At the PET-MAD-S 1.6 (machine-learned potential) level, trigonal ordered ZnS0.625Se0.375 (P3m1) (remark: without LO-TO splitting) shows a highest Γ-point phonon frequency of 336 cm^-1.
At the DFT-r2SCAN level, orthorhombic Sn2In3Ag3 (Pmm2) shows a volume per atom of 23.3 A^3/atom.
At the DFT-PBEsol level, CdZnS2 (P-4m2) shows a static dielectric constant ε_0 of 9.6.
At the DFT (LDA) level, GaP (R-3m) shows a volume per atom of 19.8 A^3/atom. As measured, GaP (F-43m) has a volume of 20.24 Å³/atom (diffraction).
At the rev-vdW-DF2 level, ScMnSe3 (C2/m) shows an avg. NN distance at the Sc site (5 neighbors) of 2.787 Å.
At the DFT-PBE level, gamma-VH2 (Fm-3m) shows a volume per atom of 6.2 A^3/atom. As measured, it has a volume of 6.49 Å³/atom (diffraction).
According to PBE+D2, hexagonal MoTiN2 (P-6m2) has an electronic DOS in a window of about ±0.2 eV centered on the Fermi energy of 0.336 states/eV per atom and an average electron speed at the Fermi level of 2.127 10⁵ m/s.
According to DFT-PBE, rhombohedral MoVC2 (R-3m) has an electronic DOS in a window of about ±0.2 eV centered on the Fermi energy of 0.549 states/eV per atom and an average electron speed at the Fermi level of 5.254 10⁵ m/s.
According to r2SCAN+SOC, hexagonal GeZrN2 (P-6m2) has a formation energy from the elements of -0.36 eV/atom.
According to DFT-PBEsol, monoclinic InScY2N4 (Cm) (+1% (001) biaxial strain) (remark: doubtful) has a static dielectric constant ε_0 of 63.8.
According to DFT (LDA), trigonal Ga3InAl2N3As3 (P31m) has an electronic DOS in a window of about ±0.4 eV centered on the Fermi energy of 0.186 states/eV per atom.
According to HSE06@PBE, monoclinic SnSSe (P2/m) has a calculated minimum vertical band gap of 1.575 eV.
According to DFT-PBEsol, rhombohedral BiLiS3 (R-3c) (remark: doubtful: it relaxed to a cell whose proportions differ from the given one's by over 8%) has a lowest ω_opt(Γ) (< 0 if imaginary) of -109.6 cm^-1.
According to HSE03, rhombohedral scandium aluminate (R3c) has a calculated band gap of 6.39 eV.
According to PET-OMat-S (machine-learned potential), Ca3CSe (Pm-3m) has a formation energy from the elements of -0.58 eV/atom.
At the CHGNet 0.3.0 (machine-learned potential) level, tetragonal V2LaPbO5 (P4/mmm) (remark: without LO-TO splitting) shows a highest Γ-point phonon frequency of 439 cm^-1.
At the PBEsol+SOC level, Al6C5 (C2/m) shows an electronic DOS in a window of about ±0.4 eV centered on the Fermi energy of 0.356 states/eV per atom.
At the DFT-PBEsol level, HfZrTi2S8 (Pm) shows an average distance from the S site to its first coordination shell of 2.530 Å.
At the RPBE level, alpha-magnesium metal (at p = 0.5 GPa) shows a volume per atom of 23.3 A^3/atom. As measured, Mg (P63/mmc) at ambient pressure has a volume of 23.24 Å³/atom (diffraction).
At the DFT (LDA) level, Ge4N4OS (Cm) (+2% uniaxial strain along [010]) shows an a-axis length of 5.671 Å, a cell length b of 10.04 Å, a cell length c of 5.061 Å, a D_calc of 4.549 g/cc, a mean nearest-neighbour distance of 1.841 Å and a shortest O–neighbor distance in the first coordination shell of 1.765 Å.
According to DFT-PBEsol, tetragonal TiAl2SrO6 (P4/mmm) has a CBM effective mass of 0.87 mₑ.
According to SevenNet-0+D3(BJ) (machine-learned potential), moissanite-6H (silicon carbide) has a volume per atom of 10.3 A^3/atom. Experimentally, SiC (P63mc) has a volume of 10.36 Å³/atom (6-layer polytype, diffraction).
At the rev-vdW-DF2 level, orthorhombic AlB5N6 (Amm2) shows a largest N–ligand distance in the first coordination shell of 1.539 Å.
At the DFT-PBE level, Sc2InGaS6 (Cm) (remark: doubtful) shows a CBM effective mass of 0.86 mₑ.